Computed values

With r2SCAN+D3(BJ), we obtain for NbMo2S3Te2Se (Cm) a density ρ of 6.165 g/cm3, a nearest-neighbor distance averaged over all atoms of 2.485 angstrom, a unit-cell edge length a of 13.17 angstrom, a lattice parameter b of 3.379 angstrom, a length of lattice vector c of 10.18 angstrom and a conventional-cell β of 121.8 °.
With GGA-PBEsol, we obtain for tetragonal MnPd₄CuGa₂ (No. 123) (under 1.5 GPa) an atomic volume of 14 Å³ per atom.
With GGA-PBEsol, we obtain for tetragonal Sc₂Ge₂O₇ (No. 96) a static dielectric constant κ of 15.
With MS-B86bl, we obtain for hexagonal Sc₃NiCu₂Al₃ (No. 189) a formation energy of -0.5 eV atom⁻¹.
With SOGGA, we obtain for monoclinic C₆H₃Cl₂NO₂ (No. 11) (under 6 GPa) a conduction-band effective mass of 1.75 mₑ.
With GGA-PBEsol, we obtain for tetragonal BeMn₃Te₄ (No. 115) (+0.75% axial strain in the [110] direction) a directional harmonic mean hole mass ⟨1/mh*⟩⁻¹ of 0.699 mₑ, a maximum site-projected spin moment of 4.090 μB, an E_strain of 0.111 meV per atom and a σ (uniaxial, tension positive) of 0.190 GPa.
With HSE, we obtain for hexagonal HgTe (No. 194) (remark: doubtful: it relaxed to a cell whose proportions differ from the given one's by over 8%) an atomic volume of 37 Å³ per atom. As measured, HgTe (F-43m) has a volume of 34.01 Å³/atom (diffraction).
Calculations on tetragonal ordered Mg₀.₅Cd₀.₂₅Hg₀.₂₅Se (No. 121) with PET-OMAD-S (machine-learned potential) yield a Hill-averaged shear modulus GH of 13.14 GPa, a Hill Young's modulus EH of 36.11 GPa, a c11 of 59.32 GPa, a c12 of 43.55 GPa, a c13 of 42.90 GPa and a c33 of 54.80 GPa.
Calculations on orthorhombic MoCr₂C (No. 63) with PET-OMat-S (machine-learned potential) yield a formation energy of -0.1 eV atom⁻¹.
With AIREBO (force field), we obtain for C (Fd-3m) an atomic volume of 6 Å³ per atom. In experiments on C (Fd-3m), the volume is 5.67 Å³/atom (293 K, diffraction).
Calculations on orthorhombic GeS (Pnma) with rev-vdW-DF2 yield an energy difference ΔE vs. the rock salt (B1) structure of -36.80 meV per atom.
With GGA-PBEsol, we obtain for trigonal Zr₃Si₅C₈ (No. 156) an atomic volume of 12 Å³ per atom.
With PBEsol+DMFT, we obtain for hexagonal CaNiSi₂ (No. 194) a calculated band gap of 0.0 eV.
Calculations on cubic Ti₃W₅ (No. 229) with MACE-MPA-0 (machine-learned potential) yield an atomic volume of 16 Å³ per atom.
With M06-2X, we obtain for 2H-ScCuO2 (P63/mmc) (+0.75% uniaxial strain along [0001]) (remark: doubtful: the step to a band edge, which was taken from another method's bands, may not hold here) a calculated direct band gap of 7.069 eV. Experiment gives unstrained ScCuO2 (3-layer polytype, R-3m) an optical gap of 3.88 eV (powder, UV-vis absorption spectra).
With PET-OMAD-S (machine-learned potential), we obtain for tetragonal TiTa₄W₅ (No. 123) a c44 of 49.03 GPa, a Poisson's ratio from the Hill-averaged bulk and shear moduli of 0.394, a longitudinal sound speed in the polycrystalline material of 4.089 km/s, a polycrystalline shear wave velocity of 1.708 km/s and an elastic Debye temperature θD of 226.7 K.
Calculations on tetragonal Au₄Zn₂Al (No. 139) with revTPSS yield a calculated band gap of 0.0 eV.
With GGA-PBEsol, we obtain for tetragonal Rb₂CdGeO₄ (No. 82) (remark: without LO-TO splitting) a highest optical phonon frequency at Γ of 727 cm⁻¹.
Calculations on monoclinic C₂₆H₁₆O₂ (No. 14) (under biaxial strain of +2% in the (010) plane) with r2SCAN+D3(BJ) yield a conduction-band effective mass of 1.78 mₑ.
With GGA-PBEsol, we obtain for orthorhombic Cr₃Rh₁₃ (No. 38) a magnetic moment of 0.2 μB/atom.
With rev-vdW-DF2, we obtain for trigonal VSn₂PtS₈ (No. 164) (treated as non-magnetic) an atomic volume of 21 Å³ per atom.
With HSE06+D3, we obtain for triclinic C₇H₆FN₃O₄S₂ (No. 1) (under biaxial strain of +1.2% in the (001) plane) an atomic volume of 11 Å³ per atom.
Calculations on tetragonal ordered In₀.₆Ga₀.₄P (No. 123) with HSE yield a calculated band gap of 0.0 eV.
Calculations on Pd9NiAg2 (P4/mmm) (-3% biaxial strain in the (001) plane, other dimensions held) with GGA-PBEsol yield a density of states N(E) averaged over approximately EF ± 0.4 eV of 1.204 states/eV per atom, a spin polarisation near the Fermi level of -18.56 % and a direction-averaged in-plane stress σip (positive for tension) of -14.38 GPa.